{"compound": "Ba₃Sn₂", "space_group": "P4₃2₁2, tetragonal", "system": "under uniaxial strain of +0.5% in the [001] direction", "method": "r2SCAN", "unit-cell edge length a [angstrom]": 6.657, "unit-cell parameter c [angstrom]": 18.15, "mass per unit volume [g/cm^3]": 5.362, "nearest-neighbor distance averaged over all atoms [angstrom]": 3.336, "shortest Ba–neighbor distance in the first coordination shell [angstrom]": 3.533, "longest center-to-vertex distance in the Ba coordination polyhedron [angstrom]": 4.658}
{"compound": "Mo₃S₄Te₂", "system": "two-dimensional crystal, uniaxial strain of +1.6% parallel to the shortest primitive vector", "method": "PBEsol", "unit-cell edge length a [angstrom]": 3.306, "lattice parameter b [angstrom]": 16.73, "nearest-neighbor distance averaged over all atoms [angstrom]": 2.455, "thickness between the outermost atoms [angstrom]": 3.506, "shortest Mo–neighbor distance in the first coordination shell [angstrom]": 2.370, "longest center-to-vertex distance in the Mo coordination polyhedron [angstrom]": 2.702}
{"compound": "HfNbSe4", "space_group": "P2/m", "system": "at 2 GPa", "method": "r2SCAN+D3(BJ)", "unit-cell edge length a [angstrom]": 6.018, "lattice parameter b [angstrom]": 3.568, "unit-cell parameter c [angstrom]": 6.208, "mass per unit volume [g/cm^3]": 7.317, "nearest-neighbor distance averaged over all atoms [angstrom]": 2.606, "shortest Se–neighbor distance in the first coordination shell [angstrom]": 2.598}
{"compound": "hcp Al", "system": "under biaxial strain of -0.8% in the (0001) plane", "method": "PBE", "unit-cell edge length a [angstrom]": 2.834, "unit-cell parameter c [angstrom]": 4.711, "mass per unit volume [g/cm^3]": 2.735, "nearest-neighbor distance averaged over all atoms [angstrom]": 2.834, "shortest Al–neighbor distance in the first coordination shell [angstrom]": 2.834, "longest center-to-vertex distance in the Al coordination polyhedron [angstrom]": 2.868, "lab value": "unstrained Al (Fm-3m): density = 2.69 g/cm³ (298 K, pure)"}
{"compound": "MnCoSeTe", "space_group": "P3m1", "system": "+1.5% uniaxial strain along [0001]", "method": "PBEsol", "unit-cell edge length a [angstrom]": 3.720, "unit-cell parameter c [angstrom]": 5.658, "mass per unit volume [g/cm^3]": 7.847, "nearest-neighbor distance averaged over all atoms [angstrom]": 2.513, "shortest Co–neighbor distance in the first coordination shell [angstrom]": 2.458, "longest center-to-vertex distance in the Co coordination polyhedron [angstrom]": 2.632}
{"compound": "ordered Mg₀.₅Zn₀.₅O", "space_group": "Pm, monoclinic", "system": "under biaxial strain of -0.5% in the (001) plane", "method": "PBE", "unit-cell edge length a [angstrom]": 5.233, "lattice parameter b [angstrom]": 3.025, "unit-cell parameter c [angstrom]": 7.448, "mass per unit volume [g/cm^3]": 5.142, "nearest-neighbor distance averaged over all atoms [angstrom]": 2.124, "shortest O–neighbor distance in the first coordination shell [angstrom]": 2.104}
{"compound": "ScVGe₄", "space_group": "F222, orthorhombic", "method": "PBE", "unit-cell edge length a [angstrom]": 5.097, "lattice parameter b [angstrom]": 8.728, "unit-cell parameter c [angstrom]": 8.929, "mass per unit volume [g/cm^3]": 6.462, "nearest-neighbor distance averaged over all atoms [angstrom]": 2.670, "shortest V–neighbor distance in the first coordination shell [angstrom]": 2.675}
{"compound": "CaCu5-type LaCo₅", "method": "PBEsol", "unit-cell edge length a [angstrom]": 4.926, "unit-cell parameter c [angstrom]": 3.925, "mass per unit volume [g/cm^3]": 8.728, "nearest-neighbor distance averaged over all atoms [angstrom]": 2.494, "lab value": "a = 5.109, c = 3.97 Å (diffraction), density = 8 g/cm³ (CaCu5 type)"}